Simulation summary

| Compound | Symmetry | System | Functional | Remark | Theoretical E<sub>g</sub> [eV] | experiment |
|---|---|---|---|---|---|---|
| Hf3TiO2 | C2/m | - | LDA | - | 0.00 | - |
| tantalum diselenide | P-6m2 | +1.8% shear strain between [1-100] and [0001] | r2SCAN+D3(BJ) | - | 0.00 | unstrained TaSe2 (P63/mmc): band gap = 0 eV (a metal, no gap) |
| Co1 Rh4 Ta5 | P4/mmm | - | WC | - | 0.00 | - |
| PbZrO3 | R-3 | +1% uniaxial strain along [0001] | HSE06 | doubtful: it relaxed to a cell whose proportions differ from the given one's by over 8% | 4.05 | - |
| Ge2 In1 Te3 | Immm | +1.5% biaxial strain in the (001) plane | HISS+SOC | - | 0.00 | - |
| Bi2Te3-type In2Te3 | R-3m | at 0.5 GPa | rVV10 | - | 0.00 | In2Te3 (sphalerite, high-temperature, F-43m) at ambient pressure: band gap = 1.0 eV (298 K, approximate) |
| Au2 Cu1 In2 | P-3m1 | - | vdW-DF2 | - | 0.00 | - |
| C<sub>6</sub>H<sub>4</sub>S<sub>4</sub> | P2<sub>1</sub>/c | at 1.5 GPa | HSE06+D3(BJ) | - | 2.02 | - |